{"compound": "V₃InBa₂O₁₁", "space_group": "P2₁/c", "method": "hybrid DFT (HSE06)", "calculated band gap [eV]": 4.77}
{"compound": "ZnWSiN4", "space_group": "Pc", "method": "DFT (r2SCAN)", "calculated band gap [eV]": 2.47}
{"compound": "MnZnSe₂", "space_group": "Pmn2₁", "method": "hybrid DFT (HSE06)", "calculated band gap [eV]": 2.52}
{"compound": "LiInAlSi2N5", "space_group": "P21", "method": "hybrid DFT (HSE06)", "calculated band gap [eV]": 4.10}
{"compound": "ordered Sn₀.₂₅Ge₀.₂₅Si₀.₅", "space_group": "P2/m", "method": "DFT (r2SCAN)", "calculated band gap [eV]": 0.00}
{"compound": "Ba3SrCa4Re8O24", "space_group": "P1", "method": "hybrid DFT (HSE06)", "calculated band gap [eV]": 3.35}
{"compound": "Sn₂CrHf", "space_group": "Immm", "method": "DFT (r2SCAN)", "calculated band gap [eV]": 0.00}
{"compound": "CoLaC", "space_group": "P4₂/mmc", "method": "DFT (r2SCAN)", "calculated band gap [eV]": 0.00}
{"compound": "Ac₂SiO₅", "space_group": "P2₁/c", "method": "DFT (r2SCAN)", "calculated band gap [eV]": 4.59}
{"compound": "SnInSiN₃", "space_group": "Pm", "method": "r2SCAN+rVV10", "calculated band gap [eV]": 0.00}
{"compound": "aluminium orthophosphate", "space_group": "I4̄3m", "method": "DD-RSH-CAM", "calculated band gap [eV]": 11.68, "expt.": "AlPO4 (phase not stated): optical gap 8.1 eV"}
{"compound": "Cu2Mn4WTe8", "space_group": "P-42m", "method": "hybrid DFT (HSE06)", "calculated band gap [eV]": 1.34}
{"compound": "antimony dioxide", "space_group": "Pna2₁", "method": "G0W0 with spin-orbit coupling", "calculated band gap [eV]": 3.92, "expt.": "band gap 3.26 eV (powder, UV-vis absorption at room temperature)"}
{"compound": "HgCaO₂", "space_group": "R3̄m", "system": "spin polarization neglected", "method": "DFT (r2SCAN)", "calculated band gap [eV]": 2.82}
{"compound": "Al₆Ni₇Na₃O₂₄", "space_group": "Amm2", "method": "DFT (r2SCAN)", "calculated band gap [eV]": 0.73}
{"compound": "RuB", "space_group": "P-6m2", "system": "no spin", "method": "DFT (r2SCAN)", "calculated band gap [eV]": 0.00}